Formula	Space group	Case	Method	Result	observed
A15 Nb3Al	Pm-3n	Zr substituting for Nb, 1 in 24	DFT (PBEsol)	lattice parameter along the a axis 5.155 Å; average bond length at the dopant site (14 nearest neighbors) 3.029 Å; relative change in volume per atom 0.891 %	-
wurtzite AlN	P6_3mc, No. 186	Ge atom occupying an Al lattice site, under +2.4% of biaxial strain in the (0001) plane, 1 in 36	DFT (PBEsol)	lattice parameter along the a axis 3.189 Å; c-axis length 4.927 Å; average bond length at the dopant site (4 nearest neighbors) 2.025 Å; relative change in volume per atom 0.436 %	-
tetragonal barium iron lead oxide BaFe2PbO6	P4/mmm, No. 123	F atom occupying an O lattice site (6-fold site), 8.33% F	DFT (PBEsol)	lattice parameter along the a axis 3.853 Å; c-axis length 7.944 Å; average bond length at the dopant site (2 nearest neighbors) 2.178 Å; relative change in volume per atom 1.323 %	-
cadmium oxide CdO	-	film, in (001) orientation,, about 12 Å thick	DFT (PBEsol)	lattice parameter along the a axis 3.314 Å; average distance from each atom to its closest neighbor 2.343 Å; out-of-plane distance between the outermost atoms 9.447 Å	-
tetragonal intermetallic MnFeNi2	P4/mmm, No. 123	Cu atom occupying a Ni lattice site, 6.25% Cu	DFT (PBE)	lattice parameter along the a axis 2.617 Å; c-axis length 6.929 Å; average bond length at the dopant site (12 nearest neighbors) 2.575 Å; relative change in volume per atom 0.152 %	-
Ti2Sb	I4/mmm	-	DFT (PBE)	lattice parameter along the a axis 3.921 Å; c-axis length 14.83 Å; volumetric mass density 6.336 g cm⁻³; average distance from each atom to its closest neighbor 2.785 Å; minimum nearest-neighbour distance 2.773 Å	-
monoclinic InB3P2Sb2	Pm, No. 6	-	DFT (PBE)	lattice parameter along the a axis 5.460 Å; b-axis length 3.347 Å; c-axis length 8.382 Å; volumetric mass density 5.183 g cm⁻³; average distance from each atom to its closest neighbor 2.076 Å; avg. NN distance (In) 2.411 Å	-
Mg2Zn5O7	R3m	-	DFT (PBE)	lattice parameter along the a axis 3.271 Å; c-axis length 55.87 Å	-
WMoS2Se2	Pm	-	r2SCAN+D3(BJ)	lattice parameter along the a axis 5.595 Å; b-axis length 3.237 Å; c-axis length 12.78 Å; volumetric mass density 7.200 g cm⁻³; average distance from each atom to its closest neighbor 2.440 Å; interaxial angle β in the conventional cell 90.92 deg	-
In2Al2PSb3	Pmm2	-	DFT (PBEsol)	lattice parameter along the a axis 4.380 Å; b-axis length 8.710 Å; c-axis length 6.141 Å	-
cubic intermetallic ZrHg3	Pm-3m, No. 221	Zn atom occupying a Zr lattice site, 1 in 8	DFT (PBEsol)	lattice parameter along the a axis 4.367 Å; average bond length at the dopant site (12 nearest neighbors) 3.086 Å; relative change in volume per atom -0.178 %	-
cubic ZrOS	-	-	DFT-LDA	lattice parameter along the a axis 5.618 Å	a = 5.696 Å (diffraction)